DFT results

As1 Hg1 Pt1 (#129), at 1.5 gigapascals; PBE+SOC (remark: doubtful); density of states N(E) averaged over approximately E_F ± 0.2 eV 0.484 states/eV per atom
simple cubic Sb; revPBE+D3 (remark: doubtful); density of states N(E) averaged over approximately E_F ± 0.2 eV 0.505 states/eV per atom
CrCl3, sheet, -1.5% biaxial strain in its plane; MS2; electron affinity 4.27 eV
Ag1 I1 (#225), (001) plane strained biaxially by -0.8%; HSE06@PBE; computed band-gap energy 1.40 eV; vs experiment: unstrained Ag1 I1 (wurtzite, P63mc): band gap 2.8 eV (300 K)
YLuO3 (P3m1), -2% biaxial strain in the (11-20) plane; GGA-PBE; lattice parameter a 3.582 angstrom; c-axis length 5.717 angstrom; density 7.996 g/cc; average nearest-neighbor distance ⟨d_NN⟩ 2.231 angstrom; smallest first-neighbour distance of oxygen 2.151 angstrom; longest O–neighbour distance in the first coordination sphere 2.581 angstrom
antifluorite Mg2Ge (Fm-3m), on the lattice of Mg2Si; r²SCAN; Poisson's ratio (Voigt–Reuss–Hill average) 0.165; polycrystalline longitudinal sound velocity 6.362 km s⁻¹; isotropic aggregate V_S 4.031 km s⁻¹; Debye characteristic temperature from elastic data 477.6 K; vs experiment: unstrained Mg2Ge (Fm-3m): Debye temperature 492 K (single crystal, from elastic constants)
CuAu-ordered Ga2AsSb (P-4m2), -0.5% uniaxial strain along [001]; GGA-PBEsol; volume per atom 25.5 Å³ per atom
Cr2 Se2 Te1 (#160), using the V2Se2Te cell parameters; vdW-DF2; density of states N(E) averaged over approximately E_F ± 0.2 eV 0.210 states/eV per atom; spin polarization near E_F 81.74 %; maximum local spin moment 3.223 μB
ZrTiN2 (R-3m); WC; density of states N(E) averaged over approximately E_F ± 0.2 eV 0.398 states/eV per atom; average electron speed at the Fermi level 6.757 10⁵ m/s
Ge1 Se2 Sn1 (#26), -1% strain applied along the [100] axis; rev-vdW-DF2; hole eff. mass (directional harmonic avg.) 0.358 m0; E_strain 0.383 meV/atom; tension-positive uniaxial stress -0.447 GPa
As2 Ga5 In1 N4 (#8), -1.5% strain applied along the [010] axis; GGA-PBEsol; density of states N(E) averaged over approximately E_F ± 0.4 eV 0.065 states/eV per atom; E_strain 1.848 meV/atom; tension-positive uniaxial stress -2.406 GPa
Ge1 Sb2 Se4, freestanding sheet; PW91 (remark: doubtful); IP 4.89 eV
rock-salt GeS (#225); GGA-PBEsol; volume per atom 19.0 Å³ per atom; vs experiment: GeS (Pnma): volume 20.48 Å³/atom (diffraction)
NiFe (C2/m), +3% uniaxial strain along [010]; PET-OMat-S (machine-learned potential); E_strain 6.264 meV/atom; tension-positive uniaxial stress 5.555 GPa
cubic SrZrO3, at 7.5 gigapascals; GW (G0W0 from PBE); computed band-gap energy 5.01 eV
Li2 O4 Rh1 Sc1 (#164), using the Li2RhAlO4 cell parameters; GGA-PBEsol; average nearest-neighbor distance ⟨d_NN⟩ 1.786 angstrom; average distance from the Sc site to its 6 nearest neighbors 2.045 angstrom
Ga1 In1 O6 Zn3 (#160); WC; volume per atom 11.9 Å³ per atom
Al2 Cs3 Nb1 Si3 (#189); PET-OMat-S (machine-learned potential); shear modulus (VRH average) 14.32 GPa; Hill-averaged Young's modulus 37.00 GPa; elastic constant C11 74.50 GPa; elastic constant C12 42.11 GPa; elastic constant C13 6.58 GPa; elastic constant C33 37.90 GPa
Ag5 Cu1 Sn2 (#25), -1.5% strain applied along the [100] axis; PBE+D3(BJ); density of states N(E) averaged over approximately E_F ± 0.2 eV 0.281 states/eV per atom
As2 Ca1 Pd2 (#139), (001) plane strained biaxially by +1%; LDA; density of states N(E) averaged over approximately E_F ± 0.2 eV 0.365 states/eV per atom
Co1 Ni8 Ru3 (#47); PET-OMat-S (machine-learned potential); K_0 199 GPa
Al1 As4 Ga6 P3 (#160), -1.5% strain applied along the [11-20] axis; GGA-PBEsol; ⟨ε_⊥⟩ 0.343 %
Ag2 P2 Y1 (#139); PET-OMat-S (machine-learned potential) (remark: without LO-TO splitting); maximum zone-center phonon frequency (no LO-TO splitting) 278 1/cm
La3 Mg1 (#221); r2SCAN+D3(BJ); heat of formation -0.04 eV atom⁻¹